GGA-PBE run on tetragonal InAs2AlN4 [P-4m2, tetragonal] finished: volume per atom = 14.0 Å^3/atom
rSCAN run on HfO2 [P42/nmc], +1% biaxial strain in the (001) plane finished: volume per atom = 11.1 Å^3/atom; vs observed: unstrained HfO2 (P21/c): volume = 11.53 Å³/atom (diffraction)